Compound	Space group	Method	Volume per atom [Å³ per atom]	lab value
NiFeO2(OH)	R3m	r2SCAN+U+rVV10	9	-
PbFCl-type lead fluoroiodide	-	r2SCAN meta-GGA	28	volume = 26.33 Å³/atom (293 K, diffraction)